{"compound": "TiSiTe", "space_group": "P4/nmm", "method": "rev-vdW-DF2", "atomic volume [Å3/atom]": 19.8}
{"compound": "NiAs₂", "space_group": "C2/c", "method": "r2SCAN+rVV10", "atomic volume [Å3/atom]": 17.4, "expt.": "NiAs2 (Pnnm): volume 16.29 Å³/atom (diffraction)"}
{"compound": "Sn₄BaCs", "space_group": "F4̄3m", "method": "r²SCAN", "atomic volume [Å3/atom]": 33.3}
{"compound": "WTa₂CN₂", "space_group": "Pm", "method": "r²SCAN", "atomic volume [Å3/atom]": 11.3}
{"compound": "RuCs₂ONI₅", "space_group": "Pnma", "method": "r2SCAN+rVV10", "atomic volume [Å3/atom]": 36.1}
{"compound": "Pt₂BaB₂", "space_group": "I4/mmm", "method": "r²SCAN", "atomic volume [Å3/atom]": 17.8}
{"compound": "CdTe", "method": "PBE0", "atomic volume [Å3/atom]": 35.4, "expt.": "volume 34.01 Å³/atom (diffraction)"}
{"compound": "SbOBr", "space_group": "Pcca", "method": "r²SCAN", "atomic volume [Å3/atom]": 23.5}
{"compound": "HgTh₂P₂O₂", "space_group": "P4₂/nmc", "method": "HSE", "atomic volume [Å3/atom]": 19.2}
{"compound": "TaTi₂LiS₆", "space_group": "P3̄m1", "method": "r2SCAN+rVV10", "atomic volume [Å3/atom]": 17.9}
{"compound": "alpha-BiI", "space_group": "C2/m", "method": "r2SCAN+rVV10", "atomic volume [Å3/atom]": 40.3, "expt.": "volume 39.31 Å³/atom (diffraction)"}
{"compound": "Y₂LaB₆C₃", "space_group": "R3̄m", "method": "r²SCAN", "atomic volume [Å3/atom]": 11.8}
{"compound": "Rh₂Li₃H₆", "space_group": "I4/mmm", "method": "r²SCAN", "atomic volume [Å3/atom]": 8.2}
{"compound": "CdSb₇As", "space_group": "P3m1", "method": "r2SCAN+rVV10", "atomic volume [Å3/atom]": 28.5}
{"compound": "SnHgAg₂Te₄", "space_group": "I4̄", "method": "r2SCAN+rVV10", "atomic volume [Å3/atom]": 33.3}
{"compound": "TlMg₃Sr", "space_group": "P4/nmm", "method": "GGA-PBEsol", "atomic volume [Å3/atom]": 27.0}